Calculated properties

According to CAM-B3LYP, CaAl<sub>2</sub>As<sub>2</sub> (space group R-3m, no. 166) (+1.8% shear deformation between [1-100] and [11-20]) has a computed E<sub>gap</sub> of 3.33 eV.

According to LDA, LaCu<sub>2</sub>AsP (space group Cmmm, no. 65) (remark: doubtful: it includes the strain energy of another functional's geometry) has an E − E(Cmcm ordering) of 1.439 meV atom⁻¹.

At the r2SCAN level, WAs (space group Cmcm) (-3% biaxial strain in the (001) plane) shows a unit cell dimension a of 3.167 Å, a cell parameter along the b axis of 8.743 Å, a lattice parameter c of 13.43 Å, a mass density of 13.87 g/cm3, an average distance from each atom to its closest neighbor of 2.510 Å and a minimum first-shell distance around As of 2.452 Å.

At the N12 level, Cs<sub>2</sub>Ru<sub>4</sub>As<sub>3</sub>P (space group Amm2, no. 38) shows a density of states within about 0.2 eV of the Fermi energy of 0.564 states/eV per atom.

At the r2SCAN level, Nb2Co8NiTi (space group P3m1) (remark: doubtful) shows a magnetic moment of 0.90 μB/atom.

According to PBEsol+SOC, RuPd3Co2Si3 (space group Amm2) has a magnetic moment of 0.21 μB/atom.

At the rev-vdW-DF2 level, Mo<sub>2</sub>VS<sub>6</sub> (space group C2/m, no. 12) shows a mass density of 4.484 g/cm3, an average distance from each atom to its closest neighbor of 2.363 Å, a unit cell dimension a of 15.38 Å, a cell parameter along the b axis of 3.165 Å, a lattice parameter c of 7.103 Å and a cell angle beta (conventional cell) of 111.2 degrees.

At the r2SCAN level, LaPtPb<sub>2</sub>Si (space group I4mm, no. 107) (+2.4% [110] uniaxial strain, lateral dimensions fixed) shows a density of states within about 0.2 eV of the Fermi energy of 0.279 states/eV per atom, a strain energy per atom of 4.697 meV atom⁻¹ and a uniaxial stress (tension positive) of 2.392 GPa.

At the r2SCAN level, MgGdPd<sub>4</sub>In<sub>2</sub> (space group R-3m, no. 166) shows a magnetic moment of 0.89 μB/atom.

At the HSE06 level, CaN<sub>6</sub> (space group Fddd, no. 70) (-1.2% isotropic strain within the (100) plane) shows a computed E<sub>g</sub>^dir of 4.718 eV, a strain energy per atom of 1.249 meV atom⁻¹ and an average in-plane stress (tensile positive) of -0.930 GPa.

According to PBEsol+DMFT, CrSi (space group P213) has a maximum PM-phase persistent d-shell moment of 0.592 μ_B, a largest instantaneous d-shell magnetic moment of 2.021 μ_B and a QP mass enhancement of 1.585.

At the GW (G0W0@HSE06) level, CGa<sub>4</sub>Cl<sub>6</sub>O (space group R3m, no. 160) (1 GPa) shows a computed E<sub>g</sub>^dir of 4.973 eV.

According to HSE06, titanite-type CaGe<sub>2</sub>O<sub>5</sub> (space group C2/c, no. 15) has a computed E<sub>gap</sub> of 4.58 eV.

At the rVV10 level, Fe<sub>2</sub>CrCSn (space group P4/mmm, no. 123) shows a density of states within about 0.2 eV of the Fermi energy of 0.795 states/eV per atom, a spin polarization around the Fermi energy of -17.99 % and a highest spin moment of any atom of 1.391 μ_B.

At the WC level, NpNi<sub>2</sub>Si<sub>2</sub> (space group I4/mmm, no. 139) shows a magnetic moment of 0.00 μB/atom.

At the HSEsol level, Sc<sub>6</sub>MgZnO<sub>2</sub> (space group Fm-3m, no. 225) (+0.8% isotropic strain within the (110) plane) shows a density of states within about 0.2 eV of the Fermi energy of 0.400 states/eV per atom, a strain energy per atom of 1.627 meV atom⁻¹ and an average in-plane stress (tensile positive) of 1.896 GPa.

At the SevenNet-0 (machine-learned potential) level, CaCu2As2 (space group P4/nmm) shows a volume of 18.0 Å³ per atom.

At the SevenNet-0 (machine-learned potential) level, C4H4I2 (space group P-1) (remark: doubtful: it includes the strain energy of another functional's geometry) shows a ΔE<sub>f</sub> of 0.03 eV/atom.

According to PBEsol, Nb<sub>4</sub>Ir<sub>3</sub>Pt (space group P2/m, no. 10) (2.5 GPa) has a volume of 15.5 Å³ per atom.

According to MS2, HfTi<sub>2</sub>Se<sub>6</sub> (space group C2/m, no. 12) (remark: doubtful: it includes the strain energy of another functional's geometry) has a ΔE<sub>f</sub> of -0.97 eV/atom.

At the PET-OMat-S+D3(BJ) (machine-learned potential) level, ZrTi<sub>2</sub>Pt<sub>2</sub>NiGe<sub>3</sub> (space group P1, no. 1) (50% unlike-species pairs, P1 ordering) shows a volume of 17.1 Å³ per atom.

According to r2SCAN, manganese aluminum (space group Pm-3m, no. 221) (-0.5% isotropic strain within the (110) plane) has a magnetic moment of 1.59 μB/atom.

According to PBEsol, Mg<sub>3</sub>PbSe<sub>2</sub>Te<sub>2</sub> (space group Fmm2, no. 42) has a computed E<sub>gap</sub> of 1.34 eV.

At the MACE-MPA-0 (machine-learned potential) level, TiNbSi4 (space group C2/m) (+1.5% biaxial strain in the (001) plane) shows a strain energy per atom of 4.931 meV atom⁻¹ and an average in-plane stress (tensile positive) of 3.560 GPa.

According to r2SCAN, Ru<sub>2</sub>Nb<sub>2</sub>C<sub>3</sub> (space group C2/m, no. 12) (+2% isotropic strain within the (010) plane) has a density of states within about 0.2 eV of the Fermi energy of 0.382 states/eV per atom, a strain energy per atom of 10.57 meV atom⁻¹ and an average in-plane stress (tensile positive) of 6.955 GPa.

At the HSE06 level, InAsS4 (space group I-4) shows a computed E<sub>g</sub>^dir of 3.452 eV, a direction-averaged hole mass m<sub>h</sub> (harmonic mean) of 1.007 m0, an isotropic shear modulus μ (Hill approximation) of 10.33 GPa, a Young's modulus (Voigt–Reuss–Hill average) of 25.62 GPa, an elastic stiffness c11 of 28.80 GPa and an elastic stiffness c12 of 2.44 GPa.

At the PET-OMAD-S (machine-learned potential) level, BaAu<sub>2</sub>HfSe<sub>4</sub> (space group I222, no. 23) shows a lowest zone-centre optic mode frequency (negative when imaginary) of 23.45 cm^-1.

According to TPSS, ditantalum pentoxide (space group C2/m, no. 12) (12 GPa) has a volume of 13.0 Å³ per atom. Measurements on Ta2O5 (Pmmm) at ambient pressure find a volume of 12.73 Å³/atom (diffraction).

At the r2SCAN level, vanadium(II) selenide (space group P6<sub>3</sub>/mmc, no. 194) (+1.2% isotropic strain within the (10-10) plane) (remark: not the ground state) shows a volume of 19.5 Å³ per atom. In experiments on unstrained VSe (P63/mmc), the volume is 16.59 Å³/atom (diffraction).

At the HSE03 level, HfMnIr2 (space group Fm-3m) shows a density of states within about 0.2 eV of the Fermi energy of 0.147 states/eV per atom, a spin polarization around the Fermi energy of 88.76 %, an isotropic shear modulus μ (Hill approximation) of 83.24 GPa, a Young's modulus (Voigt–Reuss–Hill average) of 221.3 GPa, an elastic stiffness c11 of 272.0 GPa and an elastic stiffness c12 of 187.9 GPa.

According to CHGNet 0.3.0 (machine-learned potential), MnGaGe (space group P4/nmm, no. 129) (remark: doubtful: it relaxed to a cell whose proportions differ from the given one's by over 8%) has a volume of 15.6 Å³ per atom.

At the RS-DDH level, zinc-blende beryllium monosulfide (space group F-43m, no. 216) (-1% isotropic strain within the (001) plane) shows a computed E<sub>g</sub>^dir of 7.087 eV.